Computed values

1. YTc2 (space group No. 227): r2SCAN volume 18.4 Å³/atom [experiment: YTc2 (P63/mmc): volume 18.43 Å³/atom (diffraction)]
2. Ba3W2O9 (space group R-3c): r2SCAN volume 14.9 Å³/atom [experiment: volume 14.80 Å³/atom (diffraction)]
3. Ni9Pd2B10 (space group No. 12): PBEsol volume 8.4 Å³/atom
4. RhIrB2 (space group No. 51): r2SCAN volume 10.3 Å³/atom
5. CsNb5W4Si18N36 (space group P-6): r2SCAN volume 13.6 Å³/atom
6. LaCuOTe (space group No. 11): r2SCAN volume 20.5 Å³/atom
7. Fe2VGa (space group No. 225): r²SCAN+rVV10 volume 12.0 Å³/atom
8. Co7GeSi17 (space group No. 11): r2SCAN volume 13.6 Å³/atom
9. Hg13Te2 (space group P-3m1): r²SCAN+rVV10 volume 26.4 Å³/atom
10. Pd2AgAu3 (space group Amm2): r2SCAN volume 16.6 Å³/atom
11. ordered AgInTe0.0625SeS0.9375 (space group No. 1): HSEsol volume 25.7 Å³/atom
12. Hg2SO4 (space group No. 13): r2SCAN volume 16.9 Å³/atom [experiment: volume 16.61 Å³/atom (diffraction)]
13. Ca2YMg2Ge2O8(AsO4) (space group No. 142): r2SCAN volume 11.7 Å³/atom
14. HfTi3O8 (space group C222): r2SCAN volume 12.1 Å³/atom
15. lutetium iron garnet (Lu3Fe5O12): r²SCAN+U volume 11.6 Å³/atom
16. V2O5 (space group No. 164), NSP calculation: r2SCAN volume 19.2 Å³/atom [experiment: V2O5 (Pmmn): volume 12.65 Å³/atom (diffraction)]